According to evGW@r2SCAN, Ba3Sc2Cu2O5S2 (space group I4/mmm) (-2.25% axial strain along [001] at fixed cross-section) has a calculated band gap of 3.17 eV. Experiment gives unstrained Ba3Sc2Cu2O5S2 (I4/mmm) a band gap of 3.24 eV (powder, diffuse reflectance). According to PBEsol, Mg3N2 (space group P6_3/mmc) has a calculated band gap of 1.33 eV. Experiment gives Mg3N2 (Ia-3) a band gap of 2.8 eV.